First-principles data

1. ordered Sn0.5Ge0.25Si0.25 (space group R3m): GGA-PBEsol lattice parameter a 4.279 angstrom, c-axis lattice parameter 20.94 angstrom, ρ 5.074 g/cm³, average distance from each atom to its closest neighbor 2.510 angstrom, shortest Si–neighbor distance in the first coordination shell 2.399 angstrom, distance from Si to its farthest first-shell neighbor 2.611 angstrom
2. NiCrSe2 (space group P-3m1), at 2.5 gigapascals: GGA-PBEsol lattice parameter a 3.566 angstrom, c-axis lattice parameter 5.519 angstrom, ρ 7.338 g/cm³, average distance from each atom to its closest neighbor 2.469 angstrom, shortest Cr–neighbor distance in the first coordination shell 2.499 angstrom, distance from Cr to its farthest first-shell neighbor 2.760 angstrom
3. SnTiS4 (space group Imma), +0.75% biaxial strain parallel to (100): GGA-PBE lattice parameter a 6.961 angstrom, lattice parameter b 7.491 angstrom, c-axis lattice parameter 10.46 angstrom, ρ 3.589 g/cm³, average distance from each atom to its closest neighbor 2.485 angstrom, shortest S–neighbor distance in the first coordination shell 2.441 angstrom
4. Ti2VHfO8 (space group Cmm2), -0.5% biaxial strain parallel to (100): GGA-PBEsol lattice parameter a 6.541 angstrom, lattice parameter b 6.560 angstrom, c-axis lattice parameter 5.981 angstrom, ρ 5.864 g/cm³, average distance from each atom to its closest neighbor 1.943 angstrom, shortest Hf–neighbor distance in the first coordination shell 2.055 angstrom
5. Mo2WNbS8 (space group Imm2), +0.5% biaxial strain parallel to (010): r2SCAN+D3(BJ) lattice parameter a 3.228 angstrom, lattice parameter b 24.40 angstrom, c-axis lattice parameter 5.598 angstrom, ρ 5.462 g/cm³, average distance from each atom to its closest neighbor 2.413 angstrom, shortest S–neighbor distance in the first coordination shell 2.401 angstrom
6. MoWSe2Te2 (space group P21/m), +1.6% biaxial strain parallel to (001): PBE+D3(BJ) lattice parameter a 6.189 angstrom, lattice parameter b 3.417 angstrom, c-axis lattice parameter 13.17 angstrom, ρ 8.324 g/cm³, average distance from each atom to its closest neighbor 2.631 angstrom, shortest Se–neighbor distance in the first coordination shell 2.523 angstrom
7. Sn2FeWO6 (space group C2/m): PBE+U lattice parameter a 9.693 angstrom, lattice parameter b 5.698 angstrom, c-axis lattice parameter 6.107 angstrom, β angle of the conventional unit cell 127.0 deg
8. W3NbSe8 (space group Imm2), +1% biaxial strain parallel to (010): PBE+D3(BJ) lattice parameter a 3.351 angstrom, lattice parameter b 25.23 angstrom, c-axis lattice parameter 5.803 angstrom, ρ 8.639 g/cm³, average distance from each atom to its closest neighbor 2.548 angstrom, shortest Se–neighbor distance in the first coordination shell 2.536 angstrom
9. CsBrF6 (space group R-3): GGA-PBEsol lattice parameter a 7.961 angstrom, c-axis lattice parameter 7.991 angstrom, ρ 3.712 g/cm³, average distance from each atom to its closest neighbor 2.038 angstrom, shortest Cs–neighbor distance in the first coordination shell 3.136 angstrom, distance from Cs to its farthest first-shell neighbor 3.266 angstrom [experimental value: a = 7.799, c = 7.963 Å (diffraction)]
10. ordered CdSe0.25Te0.75 (space group Pmm2): r²SCAN lattice parameter a 4.568 angstrom, lattice parameter b 9.141 angstrom, c-axis lattice parameter 6.432 angstrom, ρ 5.636 g/cm³, average distance from each atom to its closest neighbor 2.753 angstrom, shortest Te–neighbor distance in the first coordination shell 2.821 angstrom
11. HfPtSi2 (space group Pmn21), +3% biaxial strain in the (100) plane: GGA-PBE lattice parameter a 3.989 angstrom, lattice parameter b 5.943 angstrom, c-axis lattice parameter 5.451 angstrom, ρ 11.05 g/cm³, average distance from each atom to its closest neighbor 2.544 angstrom, shortest Si–neighbor distance in the first coordination shell 2.461 angstrom
12. Ni3CoSi8 (space group R-3m), +0.5% biaxial strain parallel to (0001): GGA-PBE lattice parameter a 3.844 angstrom, c-axis lattice parameter 37.36 angstrom, ρ 4.790 g/cm³, average distance from each atom to its closest neighbor 2.325 angstrom, shortest Si–neighbor distance in the first coordination shell 2.285 angstrom, distance from Si to its farthest first-shell neighbor 2.713 angstrom
13. CuPt-ordered GaAlAs2 (space group R3m), +1.2% uniaxial strain along [0001]: GGA-PBEsol lattice parameter a 4.013 angstrom, c-axis lattice parameter 19.93 angstrom, ρ 4.418 g/cm³, average distance from each atom to its closest neighbor 2.465 angstrom, shortest Ga–neighbor distance in the first coordination shell 2.468 angstrom, distance from Ga to its farthest first-shell neighbor 2.482 angstrom
14. ordered WSe0.75Te1.25 (space group Pm): r2SCAN+D3(BJ) lattice parameter a 6.128 angstrom, lattice parameter b 3.425 angstrom, c-axis lattice parameter 13.79 angstrom, ρ 9.238 g/cm³, average distance from each atom to its closest neighbor 2.652 angstrom, β angle of the conventional unit cell 91.08 deg
15. Ni6FeO8 (space group R-3m): PBE+U lattice parameter a 5.960 angstrom, c-axis lattice parameter 14.52 angstrom
16. In4Ni4Eu3 (space group I-43m): GGA-PBEsol lattice parameter a 7.730 angstrom, ρ 8.268 g/cm³, average distance from each atom to its closest neighbor 2.658 angstrom
17. WMoCo6 (space group P-6m2), at 20 GPa: GGA-PBE lattice parameter a 4.993 angstrom, c-axis lattice parameter 4.003 angstrom, ρ 12.17 g/cm³, average distance from each atom to its closest neighbor 2.440 angstrom, shortest W–neighbor distance in the first coordination shell 2.494 angstrom, distance from W to its farthest first-shell neighbor 2.497 angstrom
18. Mn (space group Fm-3m), at 8 gigapascals: GGA-PBE (remark: doubtful) lattice parameter a 3.478 angstrom, ρ 8.677 g/cm³, average distance from each atom to its closest neighbor 2.459 angstrom, shortest Mn–neighbor distance in the first coordination shell 2.459 angstrom, distance from Mn to its farthest first-shell neighbor 2.459 angstrom, change in cell volume -2.611 % [experimental value: Mn (bcc) at ambient pressure: density 7.43 g/cm³ (293 K)]
19. ZrNiO3 (space group R-3): PBE+U lattice parameter a 5.358 angstrom, c-axis lattice parameter 14.11 angstrom
20. WHfO4 (space group Cmmm), [001] axis strained uniaxially by -2%: r²SCAN lattice parameter a 6.803 angstrom, lattice parameter b 6.994 angstrom, c-axis lattice parameter 2.990 angstrom, ρ 9.951 g/cm³, average distance from each atom to its closest neighbor 2.029 angstrom, shortest W–neighbor distance in the first coordination shell 2.003 angstrom
21. WNbTe4 (space group P-6m2), +1% biaxial strain parallel to (0001): rev-vdW-DF2 lattice parameter a 3.637 angstrom, c-axis lattice parameter 13.79 angstrom, ρ 8.274 g/cm³, average distance from each atom to its closest neighbor 2.776 angstrom, shortest W–neighbor distance in the first coordination shell 2.754 angstrom, distance from W to its farthest first-shell neighbor 2.754 angstrom
22. In4B4As3Sb5 (space group Pmm2): GGA-PBEsol lattice parameter a 3.918 angstrom, lattice parameter b 3.960 angstrom, c-axis lattice parameter 24.10 angstrom, ρ 5.934 g/cm³, average distance from each atom to its closest neighbor 2.373 angstrom
23. Ce3ZrO8 (space group C2/m), at 10 GPa: GGA-PBEsol lattice parameter a 12.24 angstrom, lattice parameter b 3.716 angstrom, c-axis lattice parameter 6.417 angstrom, ρ 7.386 g/cm³, average distance from each atom to its closest neighbor 2.224 angstrom, shortest Zr–neighbor distance in the first coordination shell 2.177 angstrom
24. ordered Si0.5Ge0.5 (space group C2/m): r²SCAN lattice parameter a 13.01 angstrom, lattice parameter b 3.927 angstrom, c-axis lattice parameter 6.790 angstrom, ρ 3.917 g/cm³, average distance from each atom to its closest neighbor 2.377 angstrom, β angle of the conventional unit cell 100.0 deg
25. TaTi2C3 (space group Immm): GGA-PBE lattice parameter a 3.103 angstrom, lattice parameter b 4.392 angstrom, c-axis lattice parameter 9.303 angstrom, ρ 8.192 g/cm³, average distance from each atom to its closest neighbor 2.182 angstrom, shortest Ti–neighbor distance in the first coordination shell 2.174 angstrom
26. Ti2NbN3 (space group P-3m1), -1.5% biaxial strain in the (0001) plane: GGA-PBE lattice parameter a 2.991 angstrom, c-axis lattice parameter 7.609 angstrom, ρ 6.498 g/cm³, average distance from each atom to its closest neighbor 2.125 angstrom, shortest Nb–neighbor distance in the first coordination shell 2.198 angstrom, distance from Nb to its farthest first-shell neighbor 2.198 angstrom
27. InGe2SbS5, sheet: r²SCAN lattice parameter a 3.845 angstrom, average distance from each atom to its closest neighbor 2.646 angstrom, geometric thickness (center to center of the outermost atoms) 12.44 angstrom, shortest S–neighbor distance in the first coordination shell 2.523 angstrom, distance from S to its farthest first-shell neighbor 2.895 angstrom
28. α-Ga2O3 (space group R-3c): GGA-PBE lattice parameter a 5.066 angstrom, c-axis lattice parameter 13.64 angstrom, ρ 6.159 g/cm³, average distance from each atom to its closest neighbor 1.955 angstrom [experimental value: a = 4.982, c = 13.433 Å (α (corundum)), density 6.44 g/cm³ (alpha)]
29. ordered Ta0.5Nb0.5N (space group Imm2): r²SCAN lattice parameter a 2.946 angstrom, lattice parameter b 5.766 angstrom, c-axis lattice parameter 5.103 angstrom, ρ 11.56 g/cm³, average distance from each atom to its closest neighbor 2.227 angstrom
30. Li2Mg4CoAu (space group R-3m): GGA-PBEsol lattice parameter a 4.516 angstrom, c-axis lattice parameter 22.21 angstrom, ρ 4.660 g/cm³, average distance from each atom to its closest neighbor 2.700 angstrom, shortest Li–neighbor distance in the first coordination shell 2.702 angstrom, distance from Li to its farthest first-shell neighbor 3.212 angstrom
31. CuCr2Se2O10 (space group C2/m): PBE+U lattice parameter a 9.243 angstrom, lattice parameter b 6.090 angstrom, c-axis lattice parameter 9.253 angstrom, β angle of the conventional unit cell 116.2 deg
32. LiDyCo (space group Pnma): GGA-PBE lattice parameter a 6.725 angstrom, lattice parameter b 3.803 angstrom, c-axis lattice parameter 8.353 angstrom